formula  space group  theory  minimum direct band gap (evGW0) [eV]  experimental value
Sc$_2$SeS$_2$  Immm, #71  evGW0 from r²SCAN  3.27  -
tetragonal yttrium oxyfluoride  -  evGW0 from r²SCAN  7.87  YOF (R-3m): band gap 7.2 eV (powder)
LiZnInAsP  Pmm2, #25  evGW0 from r²SCAN  1.28  -
SnGeSeS  P2$_1$/m, #11  evGW0 from r²SCAN  1.73  -